Calculations on RuO2 (P42/mnm) with PBE yield an energy of formation of -1.02 eV/atom. When it is measured, the formation enthalpy is -72.8 kcal/mol (298 K).

Calculations on D023 hafnium trialuminide with r²SCAN+D3 yield an energy of formation of -0.45 eV/atom. Experiment gives it a formation enthalpy of -148 kJ/mol (powder, 300 K, high-temperature direct drop calorimetry).

With PBE+U, we obtain for alpha-sodium molybdate an energy of formation of -2.14 eV/atom. As measured, it has a formation enthalpy of -1534.3 kJ/mol (cubic, 298 K).

With vdW-DF-cx, we obtain for Co2Si (Pnma) an energy of formation of -0.48 eV/atom. Measurements on Co2Si (Pnma) find a formation enthalpy of -115 kJ/mol (298 K).